DFT results

Formula; Symmetry; Case; experiment; Theory; Theoretical band gap [eV]
aluminum gallium nitride AlGaN2; P3m1, trigonal; 1 + 1 superlattice; -; GW (G₀W₀@PBE); 4.31
zinc-blende GaP; F-43m; -; band gap = 2.25 eV (p-type); GW (G₀W₀@LDA); 2.26
Ga2AlInAs2Sb2; Pm; 1 + 1 superlattice; -; r2SCAN+rVV10; 0.53
CdF2 (cadmium difluoride); -; two-dimensional crystal, two layers, parallel, F over F; -; HSE; 5.65
TaNbW2S4Se4; Pm, monoclinic; 1 + 1 superlattice; -; rev-vdW-DF2; 0.00
Tl2AlGaSe2Te2; R3m, rhombohedral; 1 + 1 superlattice; -; PBE+D3(BJ); 0.00
HgZnSeTe; P3m1; -; -; PBE0; 1.12
GaSe; -; sheet, two layers, turned 180°, Se over Ga; -; PBE+D3(BJ); 1.52
MgCd3S4; P-43m; -; -; HSE06@PBE; 2.46
cesium cadmium lead chloride Cs2CdPbCl6; Fm-3m, cubic; -; -; AM05; 2.35
InGaSeTe; -; two-dimensional crystal, two layers, parallel, Se over Te; -; HSE06@PBE; 0.71
MoSSe; -; sheet, two layers, parallel, S over a hollow; -; HSE; 1.38
CdZnSSe; P3m1, trigonal; -; Cd0.5Zn0.5S0.5Se0.5 (wurtzite, P63mc): band gap = 2.43 eV (film, 300 K, optical transmission); PBE0@PBE; 2.91
Ba2Cd2BiAsF2; P21/m, monoclinic; 2 + 2 superlattice; -; HSE06+D3(BJ)-ATM; 1.02
Bi2S3 (bismuth trisulfide); -; two-dimensional crystal, two layers, parallel, S over a deeper S; -; SCAN; 1.05
yttrium gallium scandium nitride YGaSc4N6; P2/m, monoclinic; 1 + 1 superlattice; -; mBJ; 1.32
Zr2GeSiO8; Pm; -; -; GGA-PBEsol; 2.33
NbWSe2S2; P-6m2, hexagonal; 4 + 4 superlattice; -; DFT-LDA; 0.00
BiSbSe2Te; -; two-dimensional crystal, two layers, turned 180°, Se over Se; -; r2SCAN+rVV10; 1.01
VCo3 intermetallic; I4/mmm, tetragonal; -; -; PW91; 0.00
SrPbBiTaO6; Amm2; 2 + 2 superlattice; -; HSEsol; 2.26
Zn2SSe; Pmc21, orthorhombic; -; -; GLLB-SC; 2.72
MoSTe; -; two-dimensional crystal, two layers, parallel, S over a hollow; -; DFT-LDA; 0.00
LaYCF; R3m, rhombohedral; 1 + 1 superlattice; -; GGA-PBEsol; 0.00
In2PAs; P-4m2, tetragonal; -; -; HSE; 0.65
lead mercury telluride PbHgTe2; -; two-dimensional crystal, two layers, turned 180°, Te over Te; -; r2SCAN+rVV10; 0.62
Sb4S2TeSeI4; Pm, monoclinic; 1 + 1 superlattice; -; PBE0@PBE; 2.32
MoWS2Te2; P3m1, trigonal; 2 + 2 superlattice; -; HSE06@PBE; 0.77
Cd2AsBr; -; two-dimensional crystal, two layers, turned 180°, Cd over Br; -; r²SCAN; 0.00
TaVNb2C2N2; Pm, monoclinic; 2 + 2 superlattice; -; LAK; 0.00
chalcopyrite AISe; I-42d, tetragonal; -; band gap = 1.24 eV (chalcopyrite, direct); PBE0; 1.58
rutile titanium(IV) oxide; -; -; band gap = 3.0 eV (rutile, direct); WC; 1.85